DFT results

compound, space group, case, functional, remark, result, measured
FeMnB(100), Fmmm, -, r2SCAN, -, surface energy 2.53 J/m², -
PtRu15B24, P3m1, -, r2SCAN, -, net magnetic moment 0.00 μB per atom, -
Cu2MgLa(0001), P63/mmc, -, r2SCAN, -, surface energy 0.94 J/m², -
Mg4Te3S, Pmm2, Cu interstitial defect (Cu_{i}), r²SCAN+rVV10, -, change of the cell's net moment with one Cu atom added 0.00 μB, -
Fe8N, I4/mmm, (110) surface, r2SCAN, -, surface energy 2.24 J/m², -
In4NiLi, I4/mcm, -, r²SCAN+rVV10, -, bulk modulus 61 GPa, -
BaGd2O4, Pnma, -, HSE06, -, calculated band gap 4.70 eV, -
alpha-cristobalite SiO2, P41212, -, r²SCAN+rVV10, -, density 2.47 g/cm³; energy above competing phases 16 meV/atom; cohesive energy 6.54 eV/atom, "density 2.3 g/cm³ (low cristobalite, 296 K), cohesive energy 6.377 eV per atom (α-cristobalite, 0 K)"
Co3Ge5Si(110), C2/m, -, r2SCAN, -, surface energy 1.14 J/m², -
Sc4SbTe4, I4/m, -, r²SCAN+rVV10, -, surface energy of the lowest termination of the easiest face 0.46 J/m²; work function of the lowest termination of the easiest face 4.00 eV, -
LaNbSi, P4/nmm, no spin, r2SCAN, -, volume 23.2 Å³ per atom, -
MgZr6Sn, P-6m2, -, r2SCAN, -, volume 22.4 Å³ per atom, -
Ru2W(116), I41/amd, -, r2SCAN, -, surface energy 2.70 J/m², -
Y3ThBi4, Cmmm, -, r²SCAN+rVV10, 100% if the elements aren't told apart, share of the equilibrium shape on its main form of face 67 %, -
Ag4GaIr3S8O32, C2/m, -, HSE06, -, net magnetic moment 0.00 μB per atom, -
tetragonal WMgSr2O6, -, -, an optimally tuned hybrid (PBE-based), -, tuned share of exact exchange at short range 24.5 %; spread of the Wannier function that it's tuned on 1.24 Å², -
AlZnIr2(110), P4/mmm, -, r2SCAN, -, surface energy 2.35 J/m², -
Ta15MnZn8N32, P1, -, HSE06, -, calculated band gap 0.00 eV, -
YBiO3, R3c, Na on Y's site, "the study of a defect (r²SCAN, against HSE06's band edges)", -, "defect's formation energy in mid-gap, under the growth that favours it -0.28 eV", -
β-GeS2, P21/c, substitutional Fe impurity at the Ge site (Fe_{Ge}), "the study of a defect (r²SCAN+rVV10, against HSE06's band edges)", -, "defect's formation energy in mid-gap, under the growth that favours it 1.31 eV", -
W3Sr5O14, Cc, -, HSE06, -, calculated least direct gap 4.16 eV; calculated band gap with spin-orbit coupling 3.93 eV; density 6.37 g/cm³; energy above competing phases 56 meV/atom, -
CaScGaO4, R3m, -, r2SCAN, -, volume 12.6 Å³ per atom, -
ThAs2, Pnma, -, r2SCAN, -, volume 24.3 Å³ per atom, ThAs2 (P4/nmm): volume 23.86 Å³/atom (diffraction)
TaZrC2(10-14), R-3m, -, LDA, -, surface energy 1.92 J/m², -